* PdVSb (No. 216), at p = 2.5 GPa: MACE-MPA-0 (machine-learned potential) atomic volume 19.3 Å3/atom
* C3Si5Ge8 (No. 160): r2SCAN+rVV10 (remark: doubtful: it includes the strain energy of another functional's geometry) formation energy 0.43 eV per atom
* Ca4N2ClI (No. 187): PET-OMat-S (machine-learned potential) wavenumber of the lowest-lying optical phonon at the Brillouin zone centre (negative if imaginary) 60.16 1/cm
* CuCs2Fr2Br3 (No. 65): r2SCAN+D3(BJ) formation energy -1.43 eV per atom
* HfZrRu2Sb2 (P-4m2): r²SCAN (remark: without LO-TO splitting) highest phonon wavenumber at q = 0 (without LO–TO splitting) 202 1/cm
* TaLaBa2O6 (No. 148), -1.2% (10-10) biaxial strain: r²SCAN atomic volume 16.0 Å3/atom
* hexagonal close-packed strontium: TPSS (remark: doubtful: it includes the strain energy of another functional's geometry) total energy with respect to the face-centered cubic phase -1.91 meV atom⁻¹
* TiAs (P-6m2), -3% biaxial strain in the (0001) plane: LDA wavenumber of the lowest-lying optical phonon at the Brillouin zone centre (negative if imaginary) 250.7 1/cm
* rock-salt ScN (Fm-3m), -1.5% biaxial strain in the (110) plane: GGA-PBEsol (remark: without LO-TO splitting) highest phonon wavenumber at q = 0 (without LO–TO splitting) 353 1/cm; vs lab value: ScN (Fm-3m): highest zone-centre phonon = 340.7 cm⁻¹ (film, spectroscopic ellipsometry)
* AuPd3 (No. 139): r²SCAN (remark: without LO-TO splitting) highest phonon wavenumber at q = 0 (without LO–TO splitting) 200 1/cm
* ZrSc4Mg (No. 123): r²SCAN electronic DOS in a window of about ±0.4 eV centered on the Fermi energy 1.363 states/eV per atom
* beta-vanadium(V) oxide, under uniaxial strain of +2.4% in the [100] direction, other dimensions fixed: TPSS calculated band gap 1.56 eV; vs lab value: unstrained V2O5 (Pmmn): band gap = 2.17 eV
* Ga6P2As3Sb (No. 115): HISS atomic volume 22.5 Å3/atom
* HgGa4Sb4Te (R3m), -2% uniaxial strain along [11-20]: HSE06 calculated Eg^dir 0.448 eV, E_strain 3.065 meV atom⁻¹, uniaxial stress (tension positive) -1.647 GPa
* HgCd3S3Te (No. 8): GGA-PBEsol K0 52 GPa
* Sn3ZrS5Se3 (No. 160): HSE06 calculated Eg^dir 1.069 eV, direction-averaged hole mass mh (harmonic mean) 0.541 m_e